yellow ClIn | DFT-PBEsol | ΔEf -0.82 eV per atom; vs measured: formation enthalpy -44.5 kcal/mol (298 K)
rock-salt SeYb | revPBE+D3 | ΔEf -2.04 eV per atom; vs measured: formation enthalpy -443.9 kJ/mol, or -2.3 eV/atom (298 K, mean of second and third law, EuSe thermal functions used, Knudsen weight loss)
Ni2TiAl (Fm-3m) | DFT-HSE06 | ΔEf -0.62 eV per atom
ZrIr (Pm-3m) | BLYP | ΔEf -0.90 eV per atom
B2 RhSc (No. 221) | DFT-r2SCAN | ΔEf -1.08 eV per atom; vs measured: formation enthalpy -189 kJ/mol (powder, direct synthesis calorimetry)
triclinic B4K2O7 (No. 2) | PET-OMATPES (a learned potential that was trained on r2SCAN), at its own relaxed structure and not DFT's | ΔEf -2.57 eV per atom; vs measured: B4K2O7 (phase not stated): formation enthalpy -3326.3 kJ/mol (298 K)
tetragonal ClMoNa3O4 (No. 129) | SCAN | ΔEf -2.23 eV per atom
C15 LaRh2 (No. 227) | BEEF-vdW | ΔEf -0.72 eV per atom